First-principles data

At the HISS level, Mg6GaSn (Amm2) shows an atomic volume of 21.9 A^3/atom. According to PBEsol, Al6P5As (No. 115) ([001] axis strained uniaxially by +1.6%) has an atomic volume of 21.0 A^3/atom. According to GAM, MgZn2Te3 (magnesium zinc telluride) (No. 156) has an atomic volume of 32.8 A^3/atom. At the r2SCAN level, Ba2ZrNbO6 (Fm-3m) (at 2 GPa) shows an atomic volume of 14.2 A^3/atom. According to PBEsol, Lu2C (P-3m1) has an atomic volume of 20.1 A^3/atom. At the PET-OMAD-S+D3(BJ) (machine-learned potential) level, Mg2Al2Se3Te2 (P-3m1) shows an atomic volume of 24.4 A^3/atom. According to LDA, lutetium tantalate (No. 119) has an atomic volume of 13.9 A^3/atom. Experimentally, LuTaO4 (P2/c) has a volume of 11.92 Å³/atom (diffraction). At the r2SCAN level, ordered Na1.5Li0.5O (No. 115) shows an atomic volume of 12.5 A^3/atom.